Calculated properties

r2SCAN+D3(BJ) run on orthorhombic OsOCl₂ (Immm, orthorhombic) (remark: without LO-TO splitting) finished: highest phonon wavenumber at q = 0 (without LO–TO splitting) = 860 cm^-1
r2SCAN meta-GGA run on tetragonal LiSr₂AgO₄ (P4/mmm, tetragonal), ε_[001] = +3%, uniaxial (remark: without LO-TO splitting) finished: highest phonon wavenumber at q = 0 (without LO–TO splitting) = 590 cm^-1
DFT (PBEsol) run on geikielite (MgTiO₃), under biaxial strain of +3% in the (11-20) plane, other dimensions fixed (remark: without LO-TO splitting) finished: highest phonon wavenumber at q = 0 (without LO–TO splitting) = 672 cm^-1 [measured: unstrained MgTiO3 (R-3): highest zone-centre phonon = 714 cm⁻¹ (powder, 293 K, Raman spectroscopy)]
HSE06 hybrid DFT run on tetragonal BaFe₂C₂ (I4/mmm, tetragonal), under biaxial strain of +1.5% in the (001) plane (remark: without LO-TO splitting) finished: highest phonon wavenumber at q = 0 (without LO–TO splitting) = 591 cm^-1